First-principles data

According to MACE-MPA-0 (machine-learned potential), SnGe2SiO8 (space group Imm2) has a volume of 10 Å³ per atom.
At the PBEsol+D3(BJ) level, Al4P3N (space group Amm2) shows a volume of 17 Å³ per atom.
At the PBEsol level, PbSc2SrO6 (space group P4/mmm) (6 GPa) shows a volume of 13 Å³ per atom.
According to PBE, 15R-ZnS (-2.4% strain applied along the [11-20] axis) has a volume of 20 Å³ per atom. Measurements on unstrained ZnS (15-layer polytype, R3m) find a volume of 19.85 Å³/atom (diffraction).
At the r²SCAN level, NbSi5C6 (space group P3m1) (-0.8% equibiaxial strain in (0001)) shows a volume of 11 Å³ per atom.
At the r²SCAN level, B1 SiC shows a volume of 8 Å³ per atom. Measurements on SiC (51-layer polytype, R3m) find a volume of 10.34 Å³/atom (diffraction).
At the PBE level, β-PbO2 (space group P42/mnm) shows a volume of 15 Å³ per atom. Experiment gives PbO2 (P42/mnm) a volume of 13.88 Å³/atom (diffraction).
According to PBE+D3(BJ), PdTa2S6 (space group C2/m) (-1.5% strain applied along the [010] axis) has a volume of 18 Å³ per atom. When unstrained PdTa2S6 (C2/m) is measured, the volume is 19.25 Å³/atom (diffraction).
According to BLYP, NbTi2N3 (space group P-3m1) (+0.75% strain applied along the [0001] axis) has a volume of 10 Å³ per atom.
At the PBEsol level, ZnCdSSe (space group P3m1) shows a volume of 23 Å³ per atom.
According to r²SCAN, Ba2YPaO6 (space group Fm-3m) (at 10 GPa) has a volume of 16 Å³ per atom.
At the PET-OMat-S (machine-learned potential) level, WMo7N8 (space group P-6m2) (+1.6% biaxial strain in the (0001) plane) shows a volume of 10 Å³ per atom.
According to PBEsol, ZrHf2Cr3N6 (space group Amm2) (4 GPa) has a volume of 10 Å³ per atom.
According to LDA, NiClI (space group R3m) has a volume of 22 Å³ per atom.
According to MACE-MPA-0 (machine-learned potential), ZrSiO4 (space group F-43m) has a volume of 24 Å³ per atom. As measured, ZrSiO4 (I41/amd) has a volume of 10.86 Å³/atom (diffraction).
According to PBE, AlGaPSb (space group Pmm2) has a volume of 25 Å³ per atom.
At the PBE level, SrMnPb2 (space group I4/mmm) (remark: not the ground state) shows a volume of 30 Å³ per atom.
At the MACE-MPA-0 (machine-learned potential) level, MoW2HfN4 (space group P-3m1) shows a volume of 11 Å³ per atom.
According to MACE-MPA-0 (machine-learned potential), Sn2Al2Ni7 (space group P-6m2) has a volume of 14 Å³ per atom.
According to PBE+D3(BJ), AlGaB2N4 (space group Pmm2) has a volume of 10 Å³ per atom.
According to LDA, TiSi (space group Cmmm) has a volume of 14 Å³ per atom.
At the PET-MAD-S 1.6 (machine-learned potential) level, InSc3N4 (space group P4/mmm) (-1% strain applied along the [100] axis) shows a volume of 12 Å³ per atom.
According to rigid-ion Morse (force field), ZrO2 (space group P42/nmc) (at 2.5 GPa) (remark: doubtful: this method may have relaxed the cell to another structure than the given one) has a volume of 11 Å³ per atom. Experimentally, ZrO2 (P42/nmc) at ambient pressure has a volume of 11.16 Å³/atom (diffraction).
At the PBEsol level, kesterite SnCu2MgS4 (-0.75% strain applied along the [001] axis) shows a volume of 20 Å³ per atom.